Simulation summary

formula	symmetry	case	method	remark	result	observed
LuPrSn₆	#123	+0.8% (001) biaxial strain	DFT (r2SCAN)	-	computed band-gap energy 0.0 eV	-
CuIn₅O₈	#216	[001] axis strained uniaxially by +1.5%	DFT (PBE)	-	density of states within about 0.4 eV of the Fermi energy 0.231 states/eV per atom; energy difference ΔE with respect to the unstrained lattice 0.840 meV/atom; longitudinal stress in uniaxial tension (+) or compression (−) 1.416 GPa	-
SnCO₄	#9	-	DFT (PBE)	-	average volume per atom 13 Å³/atom	-
24R-ZnS	-	[0001] axis strained uniaxially by +2%	DFT (PBEsol)	-	average volume per atom 19 Å³/atom	unstrained ZnS (10-layer polytype, P63mc): volume = 19.76 Å³/atom (diffraction)
YOCl	#129	-	GW (G0W0@PBE)	-	computed smallest direct gap 6.507 eV	-
ordered MgZr₀.₅Ti₀.₅O₃	#87	-	hybrid DFT (HSE06)	-	computed smallest direct gap 4.016 eV	-
SnGe3TeSe3	Pm	+2.4% biaxial strain in the (001) plane, other dimensions held	rVV10	-	computed band-gap energy 0.7 eV	-
ordered Hf₀.₂₅Zr₀.₇₅O₂	#38	under biaxial strain of +3% in the (010) plane, other dimensions fixed	DFT (PBEsol)	doubtful	energy difference ΔE with respect to the unstrained lattice 21.65 meV/atom	-